DFT results

compound  symmetry  system  measured  functional  remark  result
cryolite-type Na3CrF6  -  -  -  r2SCAN+U  -  K0 54 GPa
rhombohedral CdIn4Sb4S  R3m  -  -  r2SCAN+rVV10  -  K0 47 GPa
tetragonal BaMg2F6  P4/mmm  -  -  AFQMC on cohesion (against r2SCAN)  -  change in cohesive energy on going from DFT to auxiliary-field QMC -0.05 eV atom⁻¹
monoclinic Pb2O3  P2_1/c  -  -  r2SCAN+rVV10  -  magnetic moment per atom 0.00 μB/atom
chalcopyrite LiInTe2  -  -  -  hybrid DFT (HSE06)  -  magnetic moment per atom 0.00 μB/atom
ilmenite-type ZnTiO3  -  -  -  AFQMC on the volume (with the RPA's size correction and r2SCAN's curve)  -  bulk modulus from auxiliary-field quantum Monte Carlo 179.2 GPa; AFQMC equilibrium volume 10.34 Å³/atom
orthorhombic Ti5Nb3  Pmm2  -  -  DFT (r2SCAN)  -  E_f 0.05 eV atom⁻¹
LaPt2Si  Cmcm  (001) surface  -  DFT (r2SCAN)  -  WF 3.52 eV
orthorhombic CaRuO4  Pbcn  -  -  DFT (r2SCAN)  -  shear modulus G 22 GPa; E 61 GPa
half-Heusler ZrCoSb  -  -  bulk modulus 135 GPa  DFT (r2SCAN)  -  K0 146 GPa
monoclinic BaSrMgSi2O7  P2_1  -  -  hybrid DFT (HSE06)  -  calculated minimum direct band gap 6.43 eV; calculated band gap including spin-orbit coupling 6.30 eV
2H-MoS2  P6_3/mmc  -  formation enthalpy -276.01 kJ/mol (298 K)  r2SCAN+rVV10  -  E_f -0.99 eV atom⁻¹
tetragonal Mg2CoH5  -  -  formation enthalpy -215 kJ/mol  DFT (r2SCAN)  -  E_f -0.30 eV atom⁻¹
TaWO5  C2/c  -  -  r2SCAN+U  -  largest site-resolved magnetic moment 0.41 μB; net magnetization 0.00 T; energetic preference for ferromagnetism over the lowest-lying alternative ordering -6 meV per magnetic atom
monoclinic AgFeF5  C2/c  -  -  DFT (r2SCAN)  -  mean atomic volume 14.2 Å³/atom
trigonal SrAlIO6  P-31c  (0001)-oriented surface  -  DFT (r2SCAN)  -  specific surface energy 1.08 J/m²
monoclinic TeBr  C2/m  (100)-oriented surface  -  r2SCAN+rVV10  -  specific surface energy 0.17 J/m²
cubic Nb3Co3C  Fd-3m  (100)-oriented surface  -  DFT (r2SCAN)  -  specific surface energy 2.82 J/m²
orthorhombic Ca2In  Pnma  -  -  DFT (r2SCAN)  -  K0 30 GPa
Ba2NiUO6  Fm-3m  -  -  DFT (r2SCAN)  -  shear modulus G 59 GPa; E 152 GPa
beta-Y2Si2O7  C2/m  -  shear modulus 65 GPa, Young's modulus 188 GPa (beta (type C), ceramic, 300 K, nanoindentation)  DFT (r2SCAN)  -  shear modulus G 62 GPa; E 164 GPa
monoclinic Ga2Ti7O6  C2/m  (40-1)-oriented surface  -  DFT (r2SCAN)  -  WF 4.25 eV
orthorhombic MnGe2Se4  Pnma  -  -  r2SCANh  -  magnetic moment per atom 0.00 μB/atom
alpha-quartz SiO2  -  -  shear modulus 44.3 GPa (295 K, Voigt-Reuss-Hill average of measured elastic constants), Young's modulus 75.8 GPa (quartz, single crystal, whisker, 2-10 micron)  DFT (r2SCAN)  -  shear modulus G 44 GPa; E 96 GPa
orthorhombic Ho4AlS2  Cmcm  -  -  r2SCAN+rVV10  -  E_f -1.46 eV atom⁻¹
triclinic Na2Ni7O14  P-1  -  -  r2SCAN+U  -  magnetic moment per atom 0.00 μB/atom
monoclinic BaCuN  C2/c  (11-2)-oriented surface  -  DFT (r2SCAN)  -  specific surface energy 0.83 J/m²
β-Ga2Se3  Cc  -  band gap 1.98 eV (β, 300 K, electrical)  hybrid DFT (HSE06)  -  calculated minimum direct band gap 2.11 eV
orthorhombic TiNiAs  Pnma  -  -  the RPA on formation and cohesion (on r2SCAN's orbitals)  from hcp Ti  ΔEf^RPA -0.79 eV atom⁻¹
hexagonal Hf3Al3C5  P6_3/mmc  -  -  DFT (r2SCAN)  -  shear modulus G 174 GPa; E 411 GPa
MnFe4Ga  P-1  (001) surface  -  DFT (r2SCAN)  -  WF 3.79 eV
MnPt5  Cmmm  -  -  DFT (r2SCAN)  -  density 18.89 g cm⁻³; formation energy with respect to competing phases -4 meV per atom; cohesion energy 5.63 eV atom⁻¹; DOS at EF 0.77 per eV per atom